Computed values

formula & space group & case & method & remark & result & experimental value \\
\hline
elemental antimony & - & film, in (11-20) orientation,, approximately 9 Å thick, with Bi on the outermost Sb sites & DFT-PBE & - & average nearest-neighbor distance 2.968 Å; geometric thickness (center to center of the outermost atoms) 6.510 Å; separation between a replacement atom and the closest atom in the rest of the thin film 2.987 Å & - \\
ordered GaTe$_{0.5}$Se$_{0.5}$ & P6$_3$mc, hexagonal & ultrathin sheet, 2-layer & PBE+D3(BJ) & - & CBM effective mass 0.14 m_e & - \\
Al$_3$Ga$_2$ScN$_6$ & C2/m, monoclinic & - & PBE0 & doubtful: it includes the strain energy of another functional's geometry & energy of mixing ΔE$_{mix}$ (reference states: ScAlN$_2$ and GaAlN$_2$, both in space group R-3m) 5.409 meV per atom & - \\
(001) calcium dicarbide surface & I4/mmm, tetragonal & thickness t = 6.3 Å & DFT (LDA) & - & computed smallest direct gap 2.116 eV & - \\
hafnium(IV) chloride & P2/c, monoclinic & - & PBE+D3(BJ) & - & lattice parameter along the a axis 6.310 Å; lattice constant b 7.385 Å; length of lattice vector c 6.176 Å; ρ$_{calc}$ 3.900 g/cm^3; average nearest-neighbor distance 2.376 Å; angle β between the conventional lattice vectors a and c 108.6 deg & a = 6.327, b = 7.377, c = 6.2 Å (diffraction, on the paper's own axes), density = 3.9 g/cm³ \\
InGa$_3$PBiSb$_2$ & Cm, monoclinic & - & DFT-PBEsol & doubtful: it includes the strain energy of another functional's geometry & energy of mixing ΔE$_{mix}$ (reference states: InGa$_3$PSb$_3$ and InGa$_3$PBi$_3$, both in space group R3m) 4.423 meV per atom & - \\
(11-20) ordered MgS$_{0.5}$Se$_{0.5}$ surface & R3m, rhombohedral & thickness t = 8.3 Å & DFT-r2SCAN & doubtful: it includes the strain energy of another functional's geometry & surface energy per unit area 0.57 J/m² & - \\
BaSr3Cu2O6 & C2 & Li substituting for Cu (site 1 of 2), 16.7% Li & DFT-PBEsol & - & average DOS within approximately ±0.4 eV of the Fermi level 0.143 states/eV per atom & - \\
Pt$_3$Pa & P6$_3$/mmc, hexagonal & - & DFT (LDA) & - & computed band-gap energy 0.00 eV & - \\
2H-niobium(IV) sulfide & - & ultrathin sheet, 3-layer & DFT (LDA) & - & average DOS within approximately ±0.2 eV of the Fermi level 0.851 states/eV per atom & - \\
AlGaB$_4$N$_6$ & Cm, monoclinic & neutral nitrogen vacancy (site 6 of 6), simulation box of 36 atoms & DFT-PBE & doubtful & total magnetic moment per cell 0.333 μ_B; maximum atom-resolved spin moment 0.030 μ_B & - \\
ordered Sn$_{0.25}$Ge$_{0.75}$I$_2$ & R-3m, rhombohedral & ultrathin sheet, 3-layer & PBE0@PBE & - & IP 6.47 eV & - \\
YInGaAlN4 & Cm & - & PET-OMAD-S (machine-learned potential) & - & E$_f$ -0.78 eV per atom & - \\
AgAuSb & P4/nmm, tetragonal & nickel-for-silver substitution, sublattice concentration 1/8 & DFT-PBEsol & - & average DOS within approximately ±0.4 eV of the Fermi level 0.347 states/eV per atom & - \\
MoTiN$_2$ & P-6m2, hexagonal & - & r2SCAN+rVV10 & - & average DOS within approximately ±0.4 eV of the Fermi level 0.297 states/eV per atom & - \\
dilithium peroxide & P-62m, hexagonal & neutral lithium self-interstitial, supercell of 36 atoms, under lithium-rich conditions & revPBE & - & defect formation enthalpy ΔH$_f$ 0.27 eV & - \\